Computed values

Formula & Space group & Case & Functional & Remark & Result & lab value \\
\hline
hexagonal BN & - & -2.4% isotropic strain within the (0001) plane & LDA & - & strain energy per atom 37.84 meV/atom; mean in-plane stress σ$_{∥}$ (positive = tensile) -30.58 GPa & - \\
BiCu$_{4}$As$_{3}$S$_{4}$ & Pm & +1.6% biaxial strain parallel to (001), zero out-of-plane strain & PBEsol & - & strain energy per atom 4.653 meV/atom; mean in-plane stress σ$_{∥}$ (positive = tensile) 2.410 GPa & - \\
ZrPbO$_{2}$Se & P4/mmm & - & PBEsol & - & calculated band-gap energy 0.90 eV & - \\
beryllium zinc cadmium telluride Be$_{2}$ZnCd$_{3}$Te$_{6}$ & P1 & - & PBE & - & calculated smallest direct gap 1.450 eV & - \\
ScSiGeNbO$_{8}$ & I$\bar{4}$m2 & - & LDA & - & bulk modulus B$_{0}$ 230 GPa & - \\
tin copper oxide SnCu$_{3}$O$_{4}$ & P2/m & under 1.5 GPa & HSE06 & - & calculated band-gap energy 2.04 eV & - \\
GeSi4C5 & I-4m2 & on the lattice of PbSi4C5 & PBEsol & - & elastic constant C$_{33}$ 309.7 GPa; elastic constant C$_{44}$ 192.5 GPa; Hill-averaged Poisson ratio 0.101; polycrystalline longitudinal elastic wave velocity v$_{l}$ 10.13 km s⁻¹; transverse sound velocity v$_{t}$ of the polycrystalline aggregate 6.749 km s⁻¹; Debye temperature from elastic constants 969.7 K & - \\
AlAgSeS & I2$_{1}$2$_{1}$2$_{1}$ & - & PBEsol & - & electron effective mass m* 0.17 m_0 & - \\
RuCo2Ni2Si10 & R3m & +3.6% biaxial strain in the (0001) plane & PBEsol & - & cell volume per atom 13.7 Å³ per atom & - \\
ordered Sn$_{0.75}$Ge$_{0.25}$O$_{2}$ & Cmmm & uniaxial strain ∥ [010]: +1% & PBEsol & - & longest Sn–X distance (X = first-shell neighbor) 2.097 Å; average lateral strain -0.099 % & - \\
titanium tungsten oxide TiWO$_{5}$ & Amm2 & - & SevenNet-0 (machine-learned potential) & - & cell volume per atom 13.4 Å³ per atom & - \\
GaScO3 & R3c & - & PBEsol & - & heat of formation -2.74 eV/atom & - \\
ordered Cd$_{0.5}$Zn$_{0.5}$Te & P3m1 & -3% isotropic strain within the (0001) plane & bond-order (force field) & - & cell volume per atom 29.5 Å³ per atom & - \\
lanthanum silver zinc arsenide LaAgZnAs$_{2}$ & P3m1 & [1$\bar{1}$00], [0001] shear strain component = +5.4% & GW (G0W0@PBE) & - & calculated smallest direct gap 0.559 eV & - \\
CdSeMoO$_{6}$ & - & 2D form, in-plane strain: +1.5%, biaxial & r²SCAN & - & ionisation energy 8.86 eV & - \\
CdCu3S2Se2 & P3m1 & - & PBEsol & - & cell volume per atom 19.8 Å³ per atom & - \\
TiMoSe2Te2 & - & sheet & PBEsol & - & work function 4.68 eV & - \\
Ru$_{4}$Ir$_{3}$ intermetallic & P3m1 & under 12 GPa & PBEsol & - & electronic density of states near the Fermi level (within about 0.4 eV) 0.827 states/eV per atom & - \\
ordered Ge$_{0.75}$Sn$_{0.25}$I$_{2}$ & P3m1 & - & rev-vdW-DF2 & doubtful & hole conductivity effective mass (directional harmonic mean) 4.149 m_0 & - \\
thallium aluminum fluoride TlAlF$_{4}$ & I4/mcm & -0.75% isotropic strain within the (110) plane & PW91 & doubtful & hole conductivity effective mass (directional harmonic mean) 1.305 m_0 & - \\
L10 FeNi & - & - & PBE & - & electronic density of states near the Fermi level (within about 0.2 eV) 0.620 states/eV per atom; average Fermi velocity 4.703 10⁵ m/s; spin polarization near E$_{F}$ -31.15 %; maximum spin magnetic moment on a single atom 2.577 μ_B & Fe0.5Ni0.5 (alloy, Fm-3m): ordered moment 2.6 μB (for Fe, neutron diffraction and magnetometry) \\
gallium indium oxide GaInO$_{3}$ & C2/m & under 4 GPa & PET-OMAD-S (machine-learned potential) & - & cell volume per atom 11.3 Å³ per atom & GaInO3 (P63/mmc) at ambient pressure: volume 11.42 Å³/atom (diffraction) \\
C15 V$_{2}$Ta & - & uniaxial strain ∥ [001]: +1% & r2SCAN+D3(BJ)+SOC & - & electronic density of states near the Fermi level (within about 0.2 eV) 1.286 states/eV per atom; strain energy per atom 0.705 meV/atom; uniaxial stress σ (positive in tension) 1.571 GPa & - \\
BaFBr & P4/nmm & fixed SrFBr cell & PBEsol & - & lowest Γ-point phonon frequency excluding acoustic modes (imaginary reported as negative) 79.00 1/cm; ⟨ε$_{∞}$⟩ 3.664; n$_{∞}$ (orientational average) 1.914; birefringence Δn (n$_{e}$ − n$_{o}$) -0.037 & - \\